Calculated properties

DFT (r2SCAN) gives Al8Ni4Sc (space group I4/mmm) (remark: metallic, and in good metals electrons carry most of the heat) a Pugh's ratio B/G of 1.49, a longitudinal acoustic velocity of 7.57 km s⁻¹, a sound velocity vT (shear mode) of 4.51 km s⁻¹, an average speed of sound of 4.99 km s⁻¹, a Debye temperature θD of 620 K and a lower limit of lattice thermal conductivity of 1.6 W/m-K. r2SCAN+U predicts that FeTa3(PO4)6 (space group R3) has a Pugh's ratio B/G of 1.53, a longitudinal acoustic velocity of 5.61 km s⁻¹, a sound velocity vT (shear mode) of 3.31 km s⁻¹, an average speed of sound of 3.67 km s⁻¹, a Debye temperature θD of 453 K and a lower limit of lattice thermal conductivity of 1.2 W/m-K. DFT (r2SCAN) gives Co4PdTi5 (space group P4/mmm) (remark: metallic, and in good metals electrons carry most of the heat) a Pugh's ratio B/G of 2.46, a longitudinal acoustic velocity of 5.88 km s⁻¹, a sound velocity vT (shear mode) of 3.02 km s⁻¹, an average speed of sound of 3.38 km s⁻¹, a Debye temperature θD of 420 K and a lower limit of lattice thermal conductivity of 1.2 W/m-K. DFT (r2SCAN) gives Se2Zr (space group P2_1/m) a Pugh's ratio B/G of 2.09, a longitudinal acoustic velocity of 4.32 km s⁻¹, a sound velocity vT (shear mode) of 2.33 km s⁻¹, an average speed of sound of 2.60 km s⁻¹, a Debye temperature θD of 270 K and a lower limit of lattice thermal conductivity of 0.61 W/m-K. DFT (r2SCAN) predicts that Rb2KHoF6 (space group P21/c) has a Pugh's ratio B/G of 2.62, a longitudinal acoustic velocity of 3.57 km s⁻¹, a sound velocity vT (shear mode) of 1.79 km s⁻¹, an average speed of sound of 2.01 km s⁻¹, a Debye temperature θD of 222 K and a lower limit of lattice thermal conductivity of 0.55 W/m-K. DFT (r2SCAN) gives Ga3Mg3Pd2Pt (space group P-62m) (remark: metallic, and in good metals electrons carry most of the heat) a Pugh's ratio B/G of 4.37, a longitudinal acoustic velocity of 4.23 km s⁻¹, a sound velocity vT (shear mode) of 1.77 km s⁻¹, an average speed of sound of 2.00 km s⁻¹, a Debye temperature θD of 232 K and a lower limit of lattice thermal conductivity of 0.66 W/m-K. DFT (r2SCAN) gives O12Sc4Zr3 (space group P1) a Pugh's ratio B/G of 2.40, a longitudinal acoustic velocity of 7.91 km s⁻¹, a sound velocity vT (shear mode) of 4.09 km s⁻¹, an average speed of sound of 4.58 km s⁻¹, a Debye temperature θD of 600 K and a lower limit of lattice thermal conductivity of 1.7 W/m-K. DFT (r2SCAN) predicts that Al6LaRh (space group P4/mmm) (remark: metallic, and in good metals electrons carry most of the heat) has a Pugh's ratio B/G of 1.65, a longitudinal acoustic velocity of 6.24 km s⁻¹, a sound velocity vT (shear mode) of 3.61 km s⁻¹, an average speed of sound of 4.01 km s⁻¹, a Debye temperature θD of 445 K and a lower limit of lattice thermal conductivity of 1.0 W/m-K. DFT (r2SCAN) gives NbPTa2 (space group Cmcm) (remark: metallic, and in good metals electrons carry most of the heat) a Pugh's ratio B/G of 2.23, a longitudinal acoustic velocity of 5.35 km s⁻¹, a sound velocity vT (shear mode) of 2.83 km s⁻¹, an average speed of sound of 3.17 km s⁻¹, a Debye temperature θD of 371 K and a lower limit of lattice thermal conductivity of 0.95 W/m-K. DFT (r2SCAN) gives Cr2MnSSe3 (space group Cm) a Pugh's ratio B/G of 1.71, a longitudinal acoustic velocity of 4.72 km s⁻¹, a sound velocity vT (shear mode) of 2.71 km s⁻¹, an average speed of sound of 3.01 km s⁻¹, a Debye temperature θD of 331 K and a lower limit of lattice thermal conductivity of 0.77 W/m-K. DFT (r2SCAN) predicts that CaFeMnSi2 (space group I-4m2) (remark: metallic, and in good metals electrons carry most of the heat) has a Pugh's ratio B/G of 1.35, a longitudinal acoustic velocity of 6.35 km s⁻¹, a sound velocity vT (shear mode) of 3.88 km s⁻¹, an average speed of sound of 4.28 km s⁻¹, a Debye temperature θD of 502 K and a lower limit of lattice thermal conductivity of 1.2 W/m-K. DFT (r2SCAN) gives Nb2RhTa (space group Ama2) (remark: metallic, and in good metals electrons carry most of the heat) a Pugh's ratio B/G of 2.17, a longitudinal acoustic velocity of 5.59 km s⁻¹, a sound velocity vT (shear mode) of 2.99 km s⁻¹, an average speed of sound of 3.34 km s⁻¹, a Debye temperature θD of 386 K and a lower limit of lattice thermal conductivity of 0.97 W/m-K. DFT (r2SCAN) predicts that CCuFeY2 (space group P4/mmm) (remark: metallic, and in good metals electrons carry most of the heat) has a Pugh's ratio B/G of 1.73, a longitudinal acoustic velocity of 5.56 km s⁻¹, a sound velocity vT (shear mode) of 3.18 km s⁻¹, an average speed of sound of 3.53 km s⁻¹, a Debye temperature θD of 401 K and a lower limit of lattice thermal conductivity of 0.96 W/m-K. DFT (r2SCAN) gives HfSi2Ta2 (space group P4/mbm) (remark: metallic, and in good metals electrons carry most of the heat) a Pugh's ratio B/G of 1.51, a longitudinal acoustic velocity of 5.56 km s⁻¹, a sound velocity vT (shear mode) of 3.30 km s⁻¹, an average speed of sound of 3.65 km s⁻¹, a Debye temperature θD of 430 K and a lower limit of lattice thermal conductivity of 1.1 W/m-K. r2SCAN+rVV10 gives Ag2MnSe4Si (space group I-42m) a Pugh's ratio B/G of 4.44, a longitudinal acoustic velocity of 3.81 km s⁻¹, a sound velocity vT (shear mode) of 1.58 km s⁻¹, an average speed of sound of 1.79 km s⁻¹, a Debye temperature θD of 184 K and a lower limit of lattice thermal conductivity of 0.46 W/m-K. DFT (r2SCAN) gives BHf5N4 (space group I4/m) (remark: metallic, and in good metals electrons carry most of the heat) a Pugh's ratio B/G of 1.41, a longitudinal acoustic velocity of 6.12 km s⁻¹, a sound velocity vT (shear mode) of 3.70 km s⁻¹, an average speed of sound of 4.09 km s⁻¹, a Debye temperature θD of 531 K and a lower limit of lattice thermal conductivity of 1.4 W/m-K. DFT (r2SCAN) predicts that α-AgF2 (space group Pbca) has a Pugh's ratio B/G of 2.76, a longitudinal acoustic velocity of 3.81 km s⁻¹, a sound velocity vT (shear mode) of 1.89 km s⁻¹, an average speed of sound of 2.12 km s⁻¹, a Debye temperature θD of 262 K and a lower limit of lattice thermal conductivity of 0.73 W/m-K. Experimentally, BaAg2SnSe4 (I222) has a longitudinal speed of sound of 2736 m/s, or 2.736 km/s, a transverse speed of sound of 1444 m/s and a Debye temperature of 160 K (polycrystal, calorimetric, Cp/T against T^2). r2SCAN+rVV10 predicts that BaAg2SnSe4 (space group Ama2) has a Pugh's ratio B/G of 2.41, a longitudinal acoustic velocity of 3.28 km s⁻¹, a sound velocity vT (shear mode) of 1.70 km s⁻¹, an average speed of sound of 1.90 km s⁻¹, a Debye temperature θD of 185 K and a lower limit of lattice thermal conductivity of 0.40 W/m-K. DFT (r2SCAN) gives Sr2Ga3 (space group Cmcm) (remark: metallic, and in good metals electrons carry most of the heat) a Pugh's ratio B/G of 1.43, a longitudinal acoustic velocity of 4.08 km s⁻¹, a sound velocity vT (shear mode) of 2.46 km s⁻¹, an average speed of sound of 2.72 km s⁻¹, a Debye temperature θD of 267 K and a lower limit of lattice thermal conductivity of 0.54 W/m-K. DFT (r2SCAN) predicts that La2O2Pd (space group I4/mmm) has a Pugh's ratio B/G of 2.95, a longitudinal acoustic velocity of 3.75 km s⁻¹, a sound velocity vT (shear mode) of 1.81 km s⁻¹, an average speed of sound of 2.04 km s⁻¹, a Debye temperature θD of 221 K and a lower limit of lattice thermal conductivity of 0.54 W/m-K. r2SCAN+rVV10 gives C16H12NiO12 (space group P-1) a Pugh's ratio B/G of 2.11, a longitudinal acoustic velocity of 4.97 km s⁻¹, a sound velocity vT (shear mode) of 2.68 km s⁻¹, an average speed of sound of 2.99 km s⁻¹, a Debye temperature θD of 430 K and a lower limit of lattice thermal conductivity of 1.3 W/m-K. DFT (r2SCAN) gives YScAl2 (space group P4/mmm) (remark: metallic, and in good metals electrons carry most of the heat) a Pugh's ratio B/G of 1.77, a longitudinal acoustic velocity of 5.89 km s⁻¹, a sound velocity vT (shear mode) of 3.34 km s⁻¹, an average speed of sound of 3.71 km s⁻¹, a Debye temperature θD of 399 K and a lower limit of lattice thermal conductivity of 0.91 W/m-K. DFT (r2SCAN) predicts that CaCu2Si2Y (space group P-3m1) (remark: metallic, and in good metals electrons carry most of the heat) has a Pugh's ratio B/G of 1.64, a longitudinal acoustic velocity of 5.80 km s⁻¹, a sound velocity vT (shear mode) of 3.36 km s⁻¹, an average speed of sound of 3.73 km s⁻¹, a Debye temperature θD of 414 K and a lower limit of lattice thermal conductivity of 0.97 W/m-K. DFT (r2SCAN) predicts that BiInPd6 (space group P4/mmm) (remark: metallic, and in good metals electrons carry most of the heat) has a Pugh's ratio B/G of 2.84, a longitudinal acoustic velocity of 4.32 km s⁻¹, a sound velocity vT (shear mode) of 2.11 km s⁻¹, an average speed of sound of 2.37 km s⁻¹, a Debye temperature θD of 277 K and a lower limit of lattice thermal conductivity of 0.73 W/m-K.